First-principles data

compound, space group, system, method, remark, result, lab value
OsAl, #221, -, r²SCAN, -, heat of formation -0.45 eV per atom, "formation enthalpy = -77 kJ/mol (powder, direct synthesis calorimetry)"
Ca5As4P4, C2/m, "(010) surface, 18.1 Å film", HSE, -, average nearest-neighbour interatomic distance 2.499 Å; geometric slab thickness excluding atomic radii 16.20 Å; minimum interatomic distance 2.143 Å, -
SrTeO3, #14, "Ga_{Te} center, 1 out of 8", HSE, -, substitution energy E_sub 0.63 eV, -
Cd5S2Se3, R3m, "(11-20) surface, 8.5 Å film", MS2, -, CBM depth below vacuum 4.18 eV, -
Sr3SiO5, I4/mcm, "K substituting for Sr (8-fold site), 1 in 12", r²SCAN, -, cell length a 6.856 Å; unit-cell edge length c 10.87 Å; mean distance between the dopant and its 8 nearest neighbours 2.724 Å; ΔV/V (per-atom volumes) 0.150 %, -
Mg2Hg4SeS5, #1, -, HSE, -, volume 25.4 A^3/atom, -
MoAl5, #182, "Nb_{Al} center (site 2 of 3), 1 out of 40", GGA-PBEsol, -, substitution energy E_sub 0.72 eV, -
V2Se3SH2, Pm, -, HSE06+D3(BJ), doubtful: it includes the strain energy of another functional's geometry, enthalpy of mixing ΔH_mix from the R3m end members VSe2H and VS2H 0.346 meV atom⁻¹, -
Zr2TiO6(100) surface, #136, 9.5 Å slab, HSE, -, calculated energy band gap 4.68 eV, -
HgBiAs, P3m1, "(11-20) surface, 6.1 Å film", HSE, -, calculated energy band gap 0.83 eV, -
Ba2V5O9, #123, "S_{O} center (site 4 of 4), 1 out of 18", HSE, doubtful: this method may have relaxed the cell to another structure than the given one, density of states within about 0.4 eV of the Fermi energy 0.139 states/eV per atom, -
Hf2PdSi2, #127, "Zr_{Hf} center, 1 out of 12", r²SCAN, -, substitution energy E_sub -0.19 eV, -
La2Hf3O9, #197, "Sc_{Hf} center, 1 out of 6", vdW-DF-cx, -, net magnetic moment of the simulation cell (spin only) 0.997 μ_B; maximum spin magnetic moment on a single atom 0.246 μ_B, -
TaNb3W2C3, #156, "neutral W_{Ta} center, supercell of 36 atoms", HSE, -, density of states within about 0.4 eV of the Fermi energy 0.310 states/eV per atom, -
InAsF6(11-20) surface, #148, 3.8 Å slab, HISS+SOC, -, VBM depth below vacuum 8.61 eV, -
RuCoNi2Si8, #139, -, r²SCAN, -, cell length a 5.429 Å; unit-cell edge length c 10.82 Å, -